| compound | space group | case | method | remark | result | observed |
|---|---|---|---|---|---|---|
| Ta2W2Cu | I4/mmm | - | DFT-HSE06 | - | cell volume per atom 16.0 Å³ per atom | - |
| ZrNb2C2 | Immm, No. 71 | - | DFT-r2SCAN | - | electron-phonon coupling constant λ 0.287; electron MFP at 300 K 10.37 nm | - |
| ScNbRh4 | F-43m, No. 216 | - | vdW-DF-cx | - | lowest q = 0 optical phonon frequency ν_opt (minus sign if imaginary) -110.9 1/cm | - |
| NaCl-type CrC | - | biaxial ε∥ = -0.8%, (110) plane | PET-OMat-S (machine-learned potential) | without LO-TO splitting | highest phonon wavenumber at q = 0 (without LO–TO splitting) 450 1/cm | - |
| Cr3Si-type V3Ge | - | uniaxial strain ∥ [001]: -1.5% | rev-vdW-DF2 | - | lowest q = 0 optical phonon frequency ν_opt (minus sign if imaginary) 129.1 1/cm | - |
| Co2Zn2Ge | P-3m1, No. 164 | - | RPA@PBEsol | doubtful: it includes the strain energy of another functional's geometry | ΔHf -0.02 eV atom⁻¹ | - |
| inverse perovskite Sr3SnO | - | - | DFT (LDA) | - | cell volume per atom 25.5 Å³ per atom | - |
| LaScO2 | R-3m, No. 166 | 12 GPa | DFT-HSE06 | - | lowest q = 0 optical phonon frequency ν_opt (minus sign if imaginary) 140.7 1/cm | - |
| Nb5Ru | P4/mmm | - | PET-MAD-S 1.6 (machine-learned potential) | - | G_Hill 41.05 GPa; E_VRH 112.0 GPa; stiffness matrix element C11 216.5 GPa; stiffness matrix element C12 112.3 GPa; stiffness matrix element C13 92.38 GPa; stiffness matrix element C33 206.6 GPa | - |
| ScTiPtGa | P4mm, No. 99 | - | DFT-PBEsol | - | stiffness matrix element C13 112.6 GPa; stiffness matrix element C33 204.0 GPa; stiffness matrix element C44 86.17 GPa; polarization-averaged intraband plasma energy 3.622 eV; ab-plane unscreened plasma frequency 3.044 eV; Drude plasma energy ħω_p along the c axis 4.563 eV | - |
| YNi2Si2 | I4/mmm, No. 139 | - | DFT-PBEsol | - | cell volume per atom 14.6 Å³ per atom | volume 14.97 Å³/atom (diffraction) |
| Ba2CdBi2 | Cmc21, No. 36 | - | DFT-PBEsol | - | B0 29 GPa | - |
| Nb4VCrC2N4 | Cm | +3% biaxial strain in the (100) plane, other dimensions held | DFT-r2SCAN | - | lowest q = 0 optical phonon frequency ν_opt (minus sign if imaginary) 155.5 1/cm | - |
| ordered Mo0.5W0.5S3 | P4/n, No. 85 | - | DFT-PBEsol | doubtful: it relaxed to a cell whose proportions differ from the given one's by over 8% | cell volume per atom 23.9 Å³ per atom | - |
| Li2HfI6 | P-31m, No. 162 | - | DFT (LDA) | - | stiffness matrix element C13 8.01 GPa; stiffness matrix element C33 33.24 GPa; stiffness matrix element C44 8.59 GPa; ν_VRH 0.244 | - |
| BaLiIn3 | I-4m2, No. 119 | with the lattice vectors of BaZnIn3 | DFT-HSE06 | - | density of electronic states g(E) within roughly 0.2 eV on either side of the Fermi level 0.376 states/eV per atom | - |